Mg3Zn5S7Se (P3m1), Cd substituting for Zn (site 5 of 5), 1 in 15 | r2SCAN | lattice parameter along the a axis 3.919 Å | c lattice constant 25.60 Å | average nearest-neighbor distance at the 4-coordinate dopant site 2.532 Å | change in average atomic volume 1.063 %
Ba<sub>2</sub>CaTaO<sub>6</sub> (C2/m, no. 12) | PBEsol | lattice parameter along the a axis 10.31 Å | unit cell dimension b 5.940 Å | c lattice constant 6.016 Å | D<sub>calc</sub> 6.532 g cm⁻³ | average nearest-neighbor distance ⟨d<sub>NN</sub>⟩ 2.151 Å | lattice angle β of the conventional cell 125.3 deg
YNi<sub>4</sub>GaAl<sub>2</sub> (R-3m, no. 166) | r2SCAN | lattice parameter along the a axis 4.023 Å | c lattice constant 24.51 Å | D<sub>calc</sub> 6.488 g cm⁻³ | average nearest-neighbor distance ⟨d<sub>NN</sub>⟩ 2.441 Å | shortest interatomic distance 2.309 Å
Ti<sub>3</sub>Mo<sub>3</sub>PtAl (R3, no. 146), Ga replacing Al, 1/4 substitution | r2SCAN | lattice parameter along the a axis 7.055 Å | c lattice constant 8.655 Å | average nearest-neighbor distance at the 12-coordinate dopant site 2.797 Å | change in average atomic volume -0.140 %
cubic BaFeO<sub>3</sub> | r2SCAN | lattice parameter along the a axis 3.938 Å; vs measured: a = 3.97 Å (cubic perovskite, powder)
MgHg<sub>3</sub>Zn<sub>2</sub>S<sub>6</sub> (Cm, no. 8) | HSE06 | lattice parameter along the a axis 14.96 Å | unit cell dimension b 4.022 Å | c lattice constant 9.619 Å
CdSe, (10-10) surface slab, slab thickness of about 11 Å | PBEsol | lattice parameter along the a axis 4.308 Å | unit cell dimension b 7.030 Å | average nearest-neighbor distance ⟨d<sub>NN</sub>⟩ 2.590 Å | geometric thickness (center to center of the outermost atoms) 9.237 Å
TiNbMo5 (Fmm2), Cr substituting for Mo (site 4 of 5), 20% Cr | r2SCAN | lattice parameter along the a axis 3.138 Å | unit cell dimension b 4.488 Å | c lattice constant 30.80 Å | average nearest-neighbor distance at the 8-coordinate dopant site 2.639 Å | change in average atomic volume -3.521 %
Sc<sub>2</sub>InN<sub>3</sub> (Pmmm, no. 47), Al replacing In, 1/4 substitution | r2SCAN | lattice parameter along the a axis 3.188 Å | unit cell dimension b 4.521 Å | c lattice constant 9.537 Å | average nearest-neighbor distance at the 6-coordinate dopant site 2.140 Å | change in average atomic volume -3.043 %
KZnAs (P-6m2, no. 187), P replacing As, 1/12 substitution | r2SCAN | lattice parameter along the a axis 4.187 Å | c lattice constant 5.178 Å | average nearest-neighbor distance at the 3-coordinate dopant site 2.339 Å | change in average atomic volume -0.673 %
Tl2PbZrSe4 (C2/c), Hf substituting for Zr, 1 in 4 | r2SCAN | lattice parameter along the a axis 16.05 Å | unit cell dimension b 8.550 Å | c lattice constant 7.087 Å | average nearest-neighbor distance at the 6-coordinate dopant site 2.698 Å | change in average atomic volume -0.169 %
4H-ZnS, Zr replacing Zn (site 2 of 2), 1/16 substitution | r2SCAN | lattice parameter along the a axis 3.838 Å | c lattice constant 12.58 Å | average nearest-neighbor distance at the 4-coordinate dopant site 2.512 Å | change in average atomic volume 2.456 %